Experiment gives Fe (Im-3m) a longitudinal speed of sound of 5.952 km/s and a transverse speed of sound of 3.2 km/s (isotropic average). Experiment gives Fe (α, bcc, Im-3m) a Debye temperature of 467 K. Within MEAM (force field), Fe [Fm-3m] is found to have a longitudinal speed of sound in a polycrystal of 5.400 km/s, a transverse speed of sound in a polycrystal of 2.334 km/s and an elastic Debye temperature of 345.1 K.
A nanosheet of Hf$_{3}$Se$_{5}$S was studied in DFT (LDA), where its ionization energy equals 5.90 eV.
The neutral $\mathrm{C_{i}}$ defect in IrRhCu$_{6}$ [P-6m2] (24-atom simulation cell) was studied in DFT (PBEsol), where its density of states within about 0.4 eV of the Fermi level equals 0.632 states/eV per atom.
Within DFT (PBEsol), HgP$_{4}$ [P2$_{1}$/c] is found to have a volume of 20.8 Å³/atom.
Ba$_{2}$CaZr$_{3}$O$_{9}$ [Amm2] was studied in HSE06@PBE, where its computed band gap equals 5.16 eV.
A (001) surface slab of HfO$_{2}$ (t ≈ 13 Å, outermost O atoms replaced with Se) was studied in HSE06@PBE, where its computed smallest direct gap equals 3.363 eV.
NbMoS$_{4}$ [Cm] was studied in DFT (PBE), where its density of states within about 0.4 eV of the Fermi level equals 0.359 states/eV per atom.
A (100)-oriented surface of Zn$_{4}$Se$_{2}$TeS [I-42m] (14.2 Å thick layer) was studied in r2SCAN+rVV10, where its electron affinity equals 3.83 eV.
H$_{2}$CrO$_{2}$ [Cmc2$_{1}$] was studied in r2SCAN+rVV10 (remark: not the ground state), where its volume equals 8.9 Å³/atom.
Within PET-MAD-S 1.6 (machine-learned potential), Hf$_{5}$Zr [P-6m2] (remark: without LO-TO splitting) is found to have a highest zone-center phonon frequency of 148 cm-1.
Experimentally, the (110) surface of ZnTe (F-43m) has an ionisation energy of 5.76 eV ((110) face). Within RPBE+D3(BJ), the (110) surface of ZnTe [F-43m] (8.7 Å film) is found to have an ionization energy of 5.17 eV.
A nanosheet of γ-GaSe [R3m] (3-layer) was studied in SevenNet-0+D3(BJ) (machine-learned potential), where its cleavage energy equals 0.32 J/m2.
A sheet of MgHgI4 [P21/m] (1 layer) was studied in PBEsol+D3(BJ), where its ionization energy equals 6.18 eV.
Experiment gives Sb2Se3 (orthorhombic, Pbnm setting, Pnma) an ionisation energy of 5.13 eV ((100) face, XPS valence band edge and secondary electron cut-off). A nanosheet of orthorhombic Sb$_{2}$Se$_{3}$ (2-layer) was studied in DFT (LDA), where its ionization energy equals 5.07 eV.
RuAl$_{2}$N$_{3}$ [Pmmn] was studied in DFT (PBEsol), where its formation energy equals -0.68 eV/atom.
A (001)-oriented surface of fcc Ni (10.6 Å thick layer) was studied in DFT (PBE), where its mean distance to the nearest neighbour equals 2.456 Å, its distance between the film's outermost nuclei equals 8.683 Å and its shortest distance between two atoms equals 2.440 Å.
A (101)-oriented surface of tetragonal BaZn$_{2}$As$_{2}$ (3.9 Å thick layer) was studied in DFT (PBEsol), where its electron affinity equals 3.41 eV.
Experimentally, GeSe (Pnma) has a smallest direct gap of 1.52 eV (nanostructure, 4 layers, diffuse reflectance). Within hybrid DFT (HSE06), a nanosheet of orthorhombic GeSe (3-layer) is found to have a computed smallest direct gap of 1.421 eV.
Within DFT (LDA), a nanosheet of ZrAsBr [P3m1] (3-layer) is found to have a mean electron effective mass of 1.24 m_e.
Within DFT (PBE), a neutral Sc vacancy (site 2 of 3) in Sc3In3AlN7 [Cm] (28-atom cell) (remark: doubtful: the moment doesn't fit the electron count, so bands are partly filled on this k-mesh) is found to have a net spin moment of the cell of 1.114 μB and a largest spin moment on one atom of 0.389 μB.
Within BLYP, the neutral $\mathrm{Ta_{Pb}}$ defect in Pb$_{2}$ScTaO$_{6}$ [Amm2] (30-atom simulation cell) (remark: doubtful) is found to have a net spin moment of the cell of 0.088 μB and a largest spin moment on one atom of 0.010 μB.
Within DFT (PBE), a (110)-oriented surface of PtNi$_{4}$Al$_{5}$ [P4/mmm] (6.1 Å thick layer) is found to have a density of states within about 0.2 eV of the Fermi level of 0.464 states/eV per atom.
The neutral $\mathrm{Va_{Ti}}$ defect (site 3 of 3) in HfTi$_{5}$N$_{6}$ [P2/m] (relative to the pure elements, supercell of 24 atoms) was studied in DFT (PBEsol), where its formation energy equals 3.62 eV.
Within DFT (PBEsol), a (001) surface slab of RhCo (film thickness ca. 8 Å, Miller–Bravais indices {10-11} in the hexagonal parent, Ru substitution at the outermost Co positions) is found to have a mean distance to the nearest neighbour of 2.522 Å, a height between the outermost atoms of 6.308 Å and a distance from a replaced site to the nearest atom of the rest of the film of 2.506 Å.